{"compound": "aluminum nitride (AlN)", "space_group": "R3m, No. 160", "experiment": "AlN (F-43m): smallest direct gap = 5.93 eV (film, spectroscopic ellipsometry)", "method": "GW (G₀W₀@r2SCAN)", "calculated least direct gap [eV]": 6.31, "quasiparticle weight at valence top": 0.80, "quasiparticle weight at conduction bottom": 0.84}
{"compound": "Rb2YPuS4", "space_group": "P2/m", "method": "hybrid DFT (HSE06)", "calculated least direct gap [eV]": 2.07}